DFT results

normal spinel Zn$_{2}$SnO$_{4}$
functional: DFT (PBE)
formation energy: -1.39 eV/atom

Th2S3-type Ti$_{2}$O$_{3}$ (Pnma, orthorhombic)
functional: MACE-MPA-0+D3(BJ) (machine-learned potential)
formation energy: -3.05 eV/atom
experiment: Ti2O3 (R-3c): formation enthalpy = -1520.8 kJ/mol (298 K)

orthorhombic TaWSi$_{4}$ (Cmmm, orthorhombic)
functional: revPBE
remark: doubtful: it includes the strain energy of another functional's geometry
formation energy: -0.33 eV/atom

tetragonal TiHfCN (P4/mmm, tetragonal)
functional: DFT (PBEsol)
remark: doubtful: it includes the strain energy of another functional's geometry
formation energy: -1.61 eV/atom

monoclinic Ge$_{4}$SOSeTe (Pm, monoclinic)
functional: SevenNet-l3i5 (machine-learned potential)
remark: doubtful: it includes the strain energy of another functional's geometry
formation energy: -0.31 eV/atom

rhombohedral GeSb$_{2}$Te$_{4}$ (R3m, rhombohedral)
functional: DFT-LDA
formation energy: -0.11 eV/atom
experiment: GeSb2Te4 (phase not stated): formation enthalpy = -92 kJ/mol

tetragonal Fe$_{7}$CoNi$_{6}$ (P4/mmm, tetragonal)
functional: PET-OMat-S (machine-learned potential)
formation energy: -0.05 eV/atom

Na4GeO3 (Cc)
functional: r2SCAN meta-GGA
remark: doubtful: it includes the strain energy of another functional's geometry
formation energy: -1.62 eV/atom

WC-type NbN (P-6m2, hexagonal)
functional: DFT-LDA
remark: doubtful: it includes the strain energy of another functional's geometry
formation energy: -1.78 eV/atom
experiment: NbN (phase not stated): formation enthalpy = -236.4 kJ/mol (298.15 K)

monoclinic Al$_{6}$PN$_{5}$ (Cm, monoclinic)
functional: r2SCAN meta-GGA
remark: doubtful: it includes the strain energy of another functional's geometry
formation energy: -1.28 eV/atom

orthorhombic YRe$_{2}$SiB (Cmcm, orthorhombic)
functional: MACE-MPA-0 (machine-learned potential)
formation energy: -0.48 eV/atom

monoclinic Ge$_{3}$Sn$_{5}$ (Cm, monoclinic)
functional: SevenNet-l3i5 (machine-learned potential)
formation energy: 0.03 eV/atom

orthorhombic RuB$_{2}$
functional: MACE-MPA-0 (machine-learned potential)
formation energy: -0.31 eV/atom

HfZr2W3N6 (P-6)
functional: DFT (PBEsol)
formation energy: -1.24 eV/atom

hexagonal TiCoSi (P-62m, hexagonal)
functional: DFT (PBE)
formation energy: -0.79 eV/atom

ScNbC2 (R-3m)
functional: DFT (PBE)
remark: doubtful: it includes the strain energy of another functional's geometry
formation energy: -0.67 eV/atom

orthorhombic TiO$_{2}$ (Pnma, orthorhombic)
functional: MACE-MPA-0 (machine-learned potential)
remark: doubtful
formation energy: -3.21 eV/atom
experiment: TiO2 (phase not stated): formation enthalpy = -944 kJ/mol (298 K)

Al2PAs (Pmn21)
functional: DFT (PBEsol)
formation energy: -0.50 eV/atom

rhombohedral Ga$_{5}$P$_{2}$As$_{3}$ (R3m, rhombohedral)
functional: SevenNet-0+D3(BJ) (machine-learned potential)
formation energy: -0.34 eV/atom

NbHf3O8 (C222)
functional: DFT (PBEsol)
formation energy: -3.33 eV/atom

orthorhombic RhGe (Pnma, orthorhombic)
functional: DFT (PBE)
formation energy: -0.54 eV/atom
experiment: formation enthalpy = -110 kJ/mol (by direct synthesis calorimetry)

rhombohedral PbGeCSi (R3m, rhombohedral)
functional: DFT (PBE)
formation energy: 0.57 eV/atom

Sn2SiGe3 (Cm)
functional: PBE+D3(BJ)
remark: doubtful: it includes the strain energy of another functional's geometry
formation energy: 0.07 eV/atom

orthorhombic Ga$_{3}$AlAs$_{3}$Sb (Pmm2, orthorhombic)
functional: PW91
formation energy: -0.33 eV/atom

CaAl2C2 (P2/m)
functional: RPBE
remark: doubtful: it includes the strain energy of another functional's geometry
formation energy: 0.16 eV/atom

monoclinic PtCu$_{3}$ (P2/m, monoclinic)
functional: MACE-MPA-0 (machine-learned potential)
formation energy: -0.09 eV/atom
experiment: PtCu3 (Pm-3m): formation enthalpy = -43.2 kJ/mol, or -0.112 eV per atom

trigonal ZrNb$_{3}$Si$_{2}$C$_{6}$ (P3m1, trigonal)
functional: DFT (PBE)
formation energy: -0.03 eV/atom

triclinic MoWV$_{2}$O$_{8}$ (P1, triclinic)
functional: DFT (PBEsol)
remark: doubtful: this method may have relaxed the cell to another structure than the given one
formation energy: -2.25 eV/atom

HfTiSn2O8 (Imm2)
functional: rSCAN
remark: doubtful: it includes the strain energy of another functional's geometry
formation energy: -2.68 eV/atom

beta-Sn$_{3}$N$_{4}$
functional: r2SCAN meta-GGA
formation energy: 0.21 eV/atom

TaRhTe$_{4}$, 2D sheet
functional: PET-MAD-S 1.6 (machine-learned potential)
formation energy: -0.46 eV/atom

monoclinic TiSnSe$_{4}$ (C2/m, monoclinic), 2D sheet, 1 layer thick
functional: PET-OMat-S (machine-learned potential)
remark: doubtful: it includes the strain energy of another functional's geometry
formation energy: -0.67 eV/atom